La2CoMnO6 (P21/c): calculated and measured properties

Electronic dielectric constant
- lab: 4.9 (monoclinic ordered double perovskite, ceramic, 300 K, infrared reflectivity fit)
- lab: 3.84 (monoclinic double perovskite, ceramic, 300 K, infrared reflectivity)
- calculated, HSE: 5.87
- calculated, r²SCAN+U and PBEsol+U: 7.92
- calculated, r²SCAN+U shifted to the HSE06 gap: 5.86

Curie temperature
- lab: 226 K (double perovskite)
- lab: 230 K (double perovskite)
- calculated, r²SCAN+U: 268 K
- calculated, r²SCAN+U fit to orders, Monte Carlo: 238 K